At the DFT (r2SCAN) level, CuRh2Se4 [C2/m] shows an enthalpy of formation of -0.40 eV per atom.
At the DFT (r2SCAN) level, MnZnGa2 [P4/mmm] shows a Ga 4p electron count per atom (filled states) of 2.6 and a Ga 4p-band center vs. EF (occupied states) of -4.41 eV.
According to hybrid DFT (HSE06), Li6FeF8 [Immm] has a largest unsigned sphere-projected magnetic moment among iron sites of 3.43 Bohr magnetons.
At the DFT (r2SCAN) level, Mn2Pd6Pt [C2/m] shows a largest sphere-integrated spin magnetisation of 4.15 Bohr magnetons.
According to DFT (r2SCAN), MnCoSn4 [I422] has a volume of 19.4 Å³/atom.
At the r²SCAN+rVV10 level, PdTeS [P3m1] shows an enthalpy of formation of -0.29 eV per atom.
At the DFT (r2SCAN) level, SrAg3S3 [R-3] shows an ωp of 2.04 eV, a vF,rms of 2.24 ×10⁵ m/s, a ρ0λ product of 28.8 ×10⁻¹⁶ Ω m², a smallest principal plasma frequency of 1.30 eV, a largest principal plasma frequency of 2.32 eV and a ρλ along the most favorable axis of 22.5 ×10⁻¹⁶ Ω m².
According to DFT (r2SCAN), HfCuGa [P63mc] has an EFG Vzz (Hf) of -19.6 ×10²¹ V/m², a quadrupole asymmetry parameter for hafnium of 0.00, a magnitude of CQ(Hf) of 1595 MHz, a highest nuclear quadrupole resonance frequency of hafnium of 342 MHz, an EFG Vzz (Cu) of 0.52 ×10²¹ V/m² and a quadrupole asymmetry parameter for copper of 0.00.
At the r²SCAN+U+rVV10 shifted to the HSE06 gap level, Cs2KMnCl6 [I4/mmm] shows a theoretical absorption onset relative to the band gap of 0.07 eV, an energy at which direct absorption first reaches 10 per micrometre of 2.88 eV, an absorption coefficient at 589 nm from direct transitions of 2.1 per μm and a photovoltaic efficiency limit of a 0.5 μm film from direct optical transitions of 18.5 %.
At the DFT (r2SCAN) level, C15 ZrNi2 shows a volume of 13.8 Å³/atom. Experimentally, it has a volume of 13.78 Å³/atom (diffraction).
According to DFT (r2SCAN), Mg4Pd3Ga [P4/mmm] has a R(450 nm) of 62 %, a R(550 nm) of 74 %, a R(633 nm) of 74 % and a R(650 nm) of 75 %.
According to r²SCAN shifted to the HSE06 gap, Dy(IO3)3 [P21/c] has a refractive index at 589 nm for light polarized along b of 2.00, an index of refraction at 589 nm for light polarized 8° from the c-axis of 2.04 and a refractive index at 589 nm nearly normal to the bc plane of 2.11.
At the DFT (r2SCAN) level, Mn2Pd3Au2 [C2/m] shows a Mn spin moment magnitude (with SOC) of 4.19 Bohr magnetons.
According to r²SCAN+U, Co2As2O7 [Cm] has an O 2p electron count per atom (filled states) of 5.1 and a mean energy of the filled oxygen 2p states measured from the valence band edge of -3.35 eV.
At the DFT (r2SCAN) level, Ho3CuSiS7 [P63] shows an average Bader volume of Ho of 15.2 Å³, an average Bader volume of Cu of 12.5 Å³, an average Bader volume of Si of 5.3 Å³ and an average Bader volume of S of 24.8 Å³.
At the r²SCAN+U level, DyFe3(BO3)4 [P3121] shows a minimum B–O interatomic distance of 1.36 Å, a minimum Fe–O interatomic distance of 1.97 Å and a minimum Dy–O interatomic distance of 2.31 Å.